crystal & space group & system & functional & remark & result & measured \\
\hline
ZrWSi & P6̄2m & - & HSE12s & - & electronic density of states near the Fermi level (within about 0.2 eV) 0.820 states/eV per atom & - \\
La₂NiSb & Amm2 & - & GGA-PBEsol & - & electronic density of states near the Fermi level (within about 0.2 eV) 1.032 states/eV per atom; average electron speed at the Fermi level 1.991 10⁵ m/s; isotropic shear modulus μ (Hill approximation) 24.07 GPa; Hill-averaged Young's modulus 63.70 GPa; Poisson's ratio (Voigt–Reuss–Hill average) 0.323; longitudinal acoustic velocity (polycrystalline average) 3.572 km s⁻¹ & - \\
Cd₃Au₂Zn & P4/mmm & - & GGA-PBEsol & - & electronic density of states near the Fermi level (within about 0.2 eV) 0.279 states/eV per atom; C11 90.31 GPa; C12 98.44 GPa; C13 93.17 GPa; C33 150.1 GPa; C44 37.62 GPa & - \\
MgAgPdZn & F4̄3m & - & HSE & - & electronic density of states near the Fermi level (within about 0.2 eV) 0.273 states/eV per atom; average electron speed at the Fermi level 12.97 10⁵ m/s & - \\
PtAg₂Cu₃ & P6̄m2 & - & rSCAN & - & electronic density of states near the Fermi level (within about 0.2 eV) 0.309 states/eV per atom & - \\
ScZr₂Al & P4/mmm & - & MS2 & - & electronic density of states near the Fermi level (within about 0.2 eV) 1.011 states/eV per atom & - \\
LiTeF₆ & Fm3̄m & - & r2SCAN-L & - & electronic density of states near the Fermi level (within about 0.2 eV) 0.444 states/eV per atom & - \\
aluminium monotelluride & Fm3̄m & uniaxially strained by +0.75% along [001] & LDA+SOC & - & electronic density of states near the Fermi level (within about 0.2 eV) 0.454 states/eV per atom; average electron speed at the Fermi level 9.607 10⁵ m/s & - \\
Pd₄CuAl₃ & P4/mmm & - & r²SCAN & - & electronic density of states near the Fermi level (within about 0.2 eV) 0.332 states/eV per atom & - \\
WNbGe₂ & P6̄m2 & - & LDA & - & electronic density of states near the Fermi level (within about 0.2 eV) 0.531 states/eV per atom; average electron speed at the Fermi level 4.178 10⁵ m/s & - \\
Ti3Cu4 & I4/mmm & -1% uniaxial strain along [001] & PBEsol+SOC & - & electronic density of states near the Fermi level (within about 0.2 eV) 0.539 states/eV per atom; largest on-site spin moment 0.252 Bohr magnetons; maximum magnitude of the site-projected orbital moment 0.003 Bohr magnetons & unstrained Ti3Cu4 (I4/mmm): ordered moment 0.17 μB (single crystal, for Ti, 5 K, single-crystal neutron diffraction) \\
LaSn₂Ge₂ & P3̄m1 & - & r²SCAN & - & electronic density of states near the Fermi level (within about 0.2 eV) 0.546 states/eV per atom; Drude plasma energy ħω_p averaged over directions 4.700 eV; free-carrier plasma energy in the ab plane 4.957 eV; c-axis Drude plasma frequency 4.140 eV; bulk resistivity × MFP, directional mean 14.99 10⁻¹⁶ Ω m²; in-plane ρ0 × λ (⊥ c) 13.22 10⁻¹⁶ Ω m² & - \\
MoPdNi2Ge2 & P4mm & -1.5% uniaxial strain along [001] & TPSS & - & electronic density of states near the Fermi level (within about 0.2 eV) 0.826 states/eV per atom & - \\
WRuIr₂ & Ama2 & - & GGA-PBEsol & doubtful & electronic density of states near the Fermi level (within about 0.2 eV) 0.403 states/eV per atom & - \\
YFe₂GeSi & I4mm & (001) biaxial strain, ε∥ = +1.5%, ε⊥ = 0 & mBEEF & doubtful: it relaxed to a cell whose proportions differ from the given one's by over 8% & electronic density of states near the Fermi level (within about 0.2 eV) 0.305 states/eV per atom; spin polarization ratio near the Fermi energy 4.39 %; largest on-site spin moment 2.650 Bohr magnetons; E(ε) − E(0) 5.997 meV per atom; mean biaxial stress (tension positive) 4.039 GPa & - \\
La₂PdSi₃ & Pmm2 & - & TASK & - & electronic density of states near the Fermi level (within about 0.2 eV) 0.300 states/eV per atom & - \\
LaPdGeO & P4/nmm & - & HSE & - & electronic density of states near the Fermi level (within about 0.2 eV) 0.197 states/eV per atom & - \\
Ca2AlN4 & I4/mmm & - & GGA-PBEsol & - & electronic density of states near the Fermi level (within about 0.2 eV) 0.847 states/eV per atom & - \\
Sn₃Pb₃Si₂ & P3m1 & - & optB88-vdW & - & electronic density of states near the Fermi level (within about 0.2 eV) 0.252 states/eV per atom & - \\
L12 NbRu₃ & - & [001] axis strained by +2%, remaining dimensions unchanged & SCAN & - & electronic density of states near the Fermi level (within about 0.2 eV) 1.041 states/eV per atom; average electron speed at the Fermi level 5.034 10⁵ m/s; E(ε) − E(0) 6.817 meV per atom; uniaxial tensile stress (negative in compression) 8.154 GPa & - \\
Nb₄ZnGeC₂ & P6̄m2 & using the Nb₄AlGeC₂ cell parameters & rSCAN & - & electronic density of states near the Fermi level (within about 0.2 eV) 0.420 states/eV per atom & - \\
MgPtSi & F4̄3m & - & GGA-PBEsol & - & electronic density of states near the Fermi level (within about 0.2 eV) 0.442 states/eV per atom; average electron speed at the Fermi level 8.877 10⁵ m/s; isotropic shear modulus μ (Hill approximation) 31.10 GPa; Hill-averaged Young's modulus 86.00 GPa; C11 165.1 GPa; C12 100.2 GPa & - \\
Ag5AuCu2 & I4/mmm & - & HSE & - & electronic density of states near the Fermi level (within about 0.2 eV) 0.235 states/eV per atom & - \\
C15 MgZn2 & Fd-3m & - & r2SCAN+SOC & - & electronic density of states near the Fermi level (within about 0.2 eV) 0.208 states/eV per atom & - \\
TiCoAgCu & P4mm & at p = 2 GPa & LDA & - & electronic density of states near the Fermi level (within about 0.2 eV) 0.875 states/eV per atom; average electron speed at the Fermi level 2.362 10⁵ m/s & - \\
MgCuAl & Imma & at 5 GPa & GGA-PBEsol & - & electronic density of states near the Fermi level (within about 0.2 eV) 0.222 states/eV per atom & - \\
CaCu₂Sn₂ & C2/m & - & rVV10 & - & electronic density of states near the Fermi level (within about 0.2 eV) 0.392 states/eV per atom & - \\
SrZnAgSn₂ & I4̄m2 & - & r²SCAN & - & electronic density of states near the Fermi level (within about 0.2 eV) 0.225 states/eV per atom; Drude plasma energy ħω_p averaged over directions 4.517 eV; free-carrier plasma energy in the ab plane 4.822 eV; c-axis Drude plasma frequency 3.835 eV; bulk resistivity × MFP, directional mean 22.85 10⁻¹⁶ Ω m²; in-plane ρ0 × λ (⊥ c) 20.51 10⁻¹⁶ Ω m² & - \\
Ni₃GaSi₂ & P6/mmm & - & GGA-PBEsol & - & electronic density of states near the Fermi level (within about 0.2 eV) 0.345 states/eV per atom; isotropic shear modulus μ (Hill approximation) 87.56 GPa; Hill-averaged Young's modulus 225.1 GPa; C11 294.2 GPa; C12 127.7 GPa; C13 94.06 GPa & - \\
La₂RhAuC & P4/mmm & - & r²SCAN & - & electronic density of states near the Fermi level (within about 0.2 eV) 0.432 states/eV per atom; Drude plasma energy ħω_p averaged over directions 4.197 eV; free-carrier plasma energy in the ab plane 4.051 eV; c-axis Drude plasma frequency 4.473 eV; bulk resistivity × MFP, directional mean 17.57 10⁻¹⁶ Ω m²; in-plane ρ0 × λ (⊥ c) 18.80 10⁻¹⁶ Ω m² & - \\
YHfPt4Al2 & P-6m2 & - & HSE & - & electronic density of states near the Fermi level (within about 0.2 eV) 0.478 states/eV per atom & - \\
MoCuAl & Fmmm & using the RuCuAl cell parameters & HSE & - & electronic density of states near the Fermi level (within about 0.2 eV) 0.317 states/eV per atom & - \\